First-principles data

Within DFT-HSE06, tetragonal Ge1 Hf1 Ni1 Si1 (P4/nmm, #129) (remark: doubtful: it includes the strain energy of another functional's geometry) is found to have a formation energy of -0.62 eV/atom.

Within DFT-r2SCAN, cubic P2 Sn1 (Pa-3, #205) is found to have a formation energy of -0.04 eV/atom.

Within DFT-HSE06, orthorhombic Ga1 Te2 Tl1 (Ama2, #40) is found to have a formation energy of -0.38 eV/atom.

tetragonal Ga1 Pu3 (P4mm, #99) was studied in rMS-RPBEl (remark: doubtful: it includes the strain energy of another functional's geometry), where its formation energy equals -0.50 eV/atom. In the lab, Ga1 Pu3 (Pm-3m) shows a formation enthalpy of -158.2 kJ/mol (solution calorimetry).

Within PET-OMat-S (machine-learned potential), orthorhombic Al1 Ir1 Mn1 Ni1 (Pmmm, #47) is found to have a formation energy of -0.49 eV/atom.

Within DFT-r2SCAN, Ba2SrTi3O9 (Cm) (remark: doubtful: it includes the strain energy of another functional's geometry) is found to have a formation energy of -3.46 eV/atom.

Within LAK, monoclinic Ag3 W5 (C2/m, #12) (remark: doubtful: it includes the strain energy of another functional's geometry) is found to have a formation energy of 0.83 eV/atom.

Within DFT-PBEsol, orthorhombic CaZrO3 (Pnma) is found to have a formation energy of -3.41 eV/atom. Experiment gives it a formation enthalpy of -1767 kJ/mol (298 K, Kubaschewski's thermochemical tables).

Within PET-OMat-S+D3(BJ) (machine-learned potential), monoclinic Ag1 Lu1 S1 Se1 (C2/m, #12) is found to have a formation energy of -1.29 eV/atom.

Within PET-OMat-S+D3(BJ) (machine-learned potential), rhombohedral Cl2 H1 K1 (R-3m, #166) is found to have a formation energy of -1.47 eV/atom.

Within MS-PBEl, orthorhombic C2 Hf2 N1 Ta1 (Imm2, #44) (remark: doubtful: it includes the strain energy of another functional's geometry) is found to have a formation energy of -1.09 eV/atom.

MoCu8 (I4/mmm) was studied in DFT-r2SCAN (remark: doubtful: it includes the strain energy of another functional's geometry), where its formation energy equals 0.18 eV/atom.

Within MACE-MPA-0 (machine-learned potential), orthorhombic Bi3 O7 Pb1 (C222<sub>1</sub>, #20) is found to have a formation energy of -1.24 eV/atom.

Within r2SCAN+rVV10, monoclinic Co2 Lu2 Mg3 Y2 (C2/m, #12) (C2/m order with 42% unlike pairs) (remark: doubtful: it includes the strain energy of another functional's geometry) is found to have a formation energy of -0.08 eV/atom.

Within PET-MAD-S 1.6 (machine-learned potential), In2B3P4Sb (Cm) is found to have a formation energy of -0.03 eV/atom.

tetragonal Bi4 Cd1 Pd3 Sr2 (P-4m2, #115) was studied in DFT-HSE06, where its formation energy equals -0.66 eV/atom.

MoCu3 (Pmmn) was studied in DFT-PBEsol, where its formation energy equals 0.34 eV/atom.

Within DFT-HSE06, tetragonal Nb1 Ni12 Sb2 Zr1 (I4/mmm, #139) is found to have a formation energy of -0.23 eV/atom.

rhombohedral Ba1 Mo1 O8 Tl2 W1 (R3m, #160) was studied in DFT-r2SCAN, where its formation energy equals -2.23 eV/atom.

Within DFT-r2SCAN, orthorhombic Ge1 La2 Lu2 O1 Si1 (Cmcm, #63) is found to have a formation energy of -1.54 eV/atom.

Within SCAN, AlScPt2Ga2 (P-3m1) (remark: doubtful: it includes the strain energy of another functional's geometry) is found to have a formation energy of -1.01 eV/atom.

Within WC, trigonal Cu5 Rh1 (P-3m1, #164) (remark: doubtful: it includes the strain energy of another functional's geometry) is found to have a formation energy of 0.04 eV/atom.

Within r2SCAN+rVV10, RuGe4 (P3121) (remark: doubtful: it includes the strain energy of another functional's geometry) is found to have a formation energy of -0.03 eV/atom.

orthorhombic Co6 Ni1 Pd1 (Pmm2, #25) was studied in SCAN (remark: doubtful: it includes the strain energy of another functional's geometry), where its formation energy equals 0.01 eV/atom.

Within rVV10, tetragonal Ba2 Cd1 In7 (P-4m2, #115) (remark: doubtful: it includes the strain energy of another functional's geometry) is found to have a formation energy of -0.35 eV/atom.

Within DFT (LDA), trigonal F6 Ge1 Zn1 (P-31c, #163) (remark: doubtful: it includes the strain energy of another functional's geometry) is found to have a formation energy of -2.60 eV/atom.

tetragonal Hf1 V3 (P4/nmm, #129) was studied in DFT-HSE06, where its formation energy equals 0.09 eV/atom.

Within DFT-r2SCAN, Mn2CrSiS6 (R3) is found to have a formation energy of -0.81 eV/atom.

monoclinic Ag2 Mn1 S6 Sb2 (C2/m, #12) was studied in MACE-MPA-0 (machine-learned potential), where its formation energy equals -0.24 eV/atom.

Within DFT-HSE06, Ba4Ru2SO7 (C2/m) is found to have a formation energy of -1.80 eV/atom.

Within MACE-MPA-0 (machine-learned potential), rhombohedral Al1 Ce2 Rh3 (R-3m, #166) is found to have a formation energy of -0.89 eV/atom.

Within MACE-MPA-0 (machine-learned potential), tetragonal Al4 Co1 Ni1 W2 (P4/mmm, #123) is found to have a formation energy of -0.30 eV/atom.